NiWO4 in P2/c; optB88-vdW (remark: without LO-TO splitting); top zone-centre optical mode: 822 cm-1 [lab value: highest zone-centre phonon = 887 cm⁻¹ (powder, Raman scattering)]
Na₂CdGe₂S₆ in Cc; revTPSS; lattice parameter a: 7.413 Å; b: 12.758 Å; cell parameter along the c axis: 11.654 Å; unit-cell angle β: 99.25 °
CsGdHgSe3 in Cmcm; r²SCAN+D4; E_f: -1.44 eV atom⁻¹
α-Sm in R-3m; AM05; mean atomic volume: 32.3 A^3/atom [lab value: volume = 33.12 Å³/atom (diffraction)]